Calculated properties

Crystal; Symmetry; Case; Functional; Remark; Result; expt.
MgZnPb₂Sb₄; I4̄, #82; -; MACE-MPA-0 (machine-learned potential); -; lowest zone-centre optic mode frequency (negative when imaginary) 34.43 1/cm; -
zinc sulfate; F4̄3m, #216; 3 GPa; PET-OMat-S (machine-learned potential); -; lowest zone-centre optic mode frequency (negative when imaginary) -153.8 1/cm; -
L10 CoPt; P4/mmm; -; DFT-r2SCAN; -; "electronic density of states near the Fermi level (within about 0.2 eV) 0.757 states/eV per atom; ⟨v_F⟩ 4.563 10⁵ m/s; DOS spin polarization near E_F -60.72 %; largest single-site spin moment (m_max) 2.202 μB"; ordered moment = 1.7 μB (for Co, on a powder)
In₂Ga₃NAs₄; R3m, #160; -; PET-OMAD-S (machine-learned potential); without LO-TO splitting; top zone-centre optical mode 570 1/cm; -